Computed values

1. CsCl-type HfRu, (1 1 0)-oriented surface, 11.4 Å film: PET-OMat-S (machine-learned potential) surface energy per unit area 2.18 J m-2
2. WMo$_3$Te$_6$S$_2$ (space group Pm, monoclinic): rev-vdW-DF2 average electron effective mass 0.60 mₑ
3. Pd (space group Fm-3m), (110) surface, 6.8 Å film: DFT (PBEsol) average DOS within approximately ±0.2 eV of the Fermi level 2.252 states/eV per atom
4. Tl$_4$Al$_4$P$_4$Sb$_3$As (space group P3m1, trigonal): r2SCAN meta-GGA theoretical density 5.687 g/cc, mean nearest-neighbour (NN) spacing 2.557 angstrom, unit-cell edge length a 8.409 angstrom, lattice parameter c 7.102 angstrom, mean separation ⟨d⟩ between arsenic and its 4 closest neighbors 2.604 angstrom, mean separation ⟨d⟩ between antimony and its 4 closest neighbors 2.736 angstrom
5. AuCu$_3$Sn$_4$ (space group Cmce, orthorhombic): PET-OMat-S (machine-learned potential) Hill shear modulus 27.33 GPa, Young's modulus E in the Hill approximation 72.49 GPa, Poisson's ratio (Voigt–Reuss–Hill average) 0.326
6. CoZn (space group P6/mmm, hexagonal), (10$\bar{1}$0)-oriented surface, 7.1 Å film: DFT (PBE) net spin moment 0.70 Bohr magnetons per atom
7. MgZnCl$_4$ (space group P2/m, monoclinic): GLLB-SC hole effective mass (harmonic mean over directions) 1.486 mₑ
8. InSb-I, (1 1 0)-oriented surface, 9.2 Å film: HSE06+D3(BJ) conduction band minimum below the vacuum level 3.55 eV [measured: electron affinity = 4.59 eV (single crystal, (110) face, photoelectric threshold minus gap)]
9. TiTaNbC3 (space group P3m1), (11-20) surface, 4.6 Å film: r2SCAN meta-GGA surface energy per unit area 3.71 J m-2
10. ThAg2 (space group P6/mmm), (11-20) surface, 9.6 Å film: PET-OMat-S (machine-learned potential) surface energy per unit area 1.09 J m-2
11. TiCuAl$_4$ (space group P4/nmm, tetragonal), (1 0 0)-oriented surface, 6.1 Å film: DFT (PBE) surface energy per unit area 1.09 J m-2
12. Ni$_2$InSn (space group Fm$\bar{3}$m, cubic): DFT (PBE) average DOS within approximately ±0.2 eV of the Fermi level 0.339 states/eV per atom, mean Fermi speed 7.766 10⁵ m/s
13. Sb2SeTe2 (space group Pm), sheet, 3 layers: HSE06@PBE (remark: doubtful) valence band maximum below the vacuum level 4.99 eV
14. InGaZnO$_4$ (space group R3m, rhombohedral), (11$\bar{2}$0)-oriented surface, 6.6 Å film: revPBE+D3 (remark: doubtful: it includes the strain energy of another functional's geometry) surface energy per unit area 1.36 J m-2
15. Lu$_2$Zn$_{17}$ (space group R$\bar{3}$m, rhombohedral): DFT (PBEsol) unit-cell edge length a 8.738 angstrom, lattice parameter c 12.87 angstrom [measured: a = 8.922, c = 13.102 Å (diffraction structure determination)]
16. MgCd$_3$O$_4$ (space group Pm$\bar{3}$m, cubic): MACE-MPA-0 (machine-learned potential) atomic volume 12.9 Å3/atom
17. zinc blende GaP (space group F$\bar{4}$3m, cubic), Si incorporated on the Ga sublattice, 12.5% Si: HSE06 hybrid DFT calculated largest spacing between adjacent energy levels near the Fermi level 1.850 eV, calculated E$_{gap}$ (HOMO-LUMO) 0.000 eV [measured: undoped GaP (cubic, F-43m): band gap = 2.26 eV (300 K)]
18. NaHFCl (space group R3m, rhombohedral), (11$\bar{2}$0)-oriented surface, 4.1 Å film: r2SCAN meta-GGA surface energy per unit area 0.13 J m-2
19. GeSi$_5$ (space group P$\bar{3}$m1, trigonal), P incorporated on the Ge sublattice, 1 in 8: DFT (PBEsol) ΔE$_{sub}$ 0.07 eV
20. ZrN (space group P6$_3$/mmc, hexagonal), (10$\bar{1}$0)-oriented surface, 8.2 Å film: DFT (PBE) average DOS within approximately ±0.2 eV of the Fermi level 0.390 states/eV per atom
21. ZrO2, (100) film, about 10 Å thick, with S for the outermost O: DFT (PBEsol) mean nearest-neighbour (NN) spacing 2.108 angstrom, separation of the outermost nuclei along the surface normal 10.96 angstrom, nearest-neighbour distance from a substitution site to the rest of the slab 2.419 angstrom
22. In$_4$AlGaSe$_6$, freestanding sheet: DFT (PBE) (remark: doubtful: it includes the strain energy of another functional's geometry) ΔE$_{mix}$ vs. isostructural 2D In$_2$GaSe$_3$ and 2D In$_2$AlSe$_3$ 0.709 meV per atom
23. MgCdZn$_2$O$_4$ (space group Amm2, orthorhombic): MS2 calculated largest spacing between adjacent energy levels near the Fermi level 0.784 eV, calculated E$_{gap}$ (HOMO-LUMO) 0.784 eV
24. IrGe (space group Pnma), (001) surface, 6.3 Å film: DFT (PBEsol) (remark: doubtful: the average over energy may be far from the value at the Fermi level itself, and can even change the other way) average DOS within approximately ±0.2 eV of the Fermi level 0.444 states/eV per atom
25. thortveitite-type Y$_2$Si$_2$O$_7$, (1 1 0)-oriented surface, 16.3 Å film: PET-OMat-S (machine-learned potential) surface energy per unit area 0.92 J m-2
26. HfTiO4 (space group P2/c), (001) surface, 10.2 Å film: DFT (PBE) valence band maximum below the vacuum level 6.05 eV
27. NaLiCl$_2$ (space group P4/mmm, tetragonal), (1 1 0)-oriented surface, 8.1 Å film: PET-OMAD-S+D3(BJ) (machine-learned potential) surface energy per unit area 0.33 J m-2
28. In$_2$SeS (space group R3m, rhombohedral), freestanding sheet, 1 layer: rVV10 enthalpy of formation -0.47 eV per atom
29. Li$_2$Bi$_2$Se$_3$S (space group Imm2, orthorhombic), (1 0 0)-oriented surface, 5.6 Å film: RPBE calculated lowest direct bandgap 1.040 eV
30. FeNi (space group P$\bar{6}$m2, hexagonal), (11$\bar{2}$0)-oriented surface, 5.0 Å film: vdW-DF-C09 net spin moment 1.79 Bohr magnetons per atom
31. LaFeSi (space group P4/nmm, tetragonal), neutral La-site vacancy, 24-atom cell, from the pure elements: DFT-LDA (remark: doubtful: it includes the strain energy of another functional's geometry) defect formation enthalpy ΔH$_f$ 3.48 eV
32. MnBi (space group P6$_3$/mmc, hexagonal), (11$\bar{2}$0)-oriented surface, 8.4 Å film: DFT-LDA net spin moment 1.70 Bohr magnetons per atom